r2SCAN+D4 predicts that C15 Pt<sub>2</sub>Yb has a V/N of 18.2 Å3/atom. As measured, Pt2Yb (Fd-3m) has a volume of 16.75 Å³/atom (diffraction).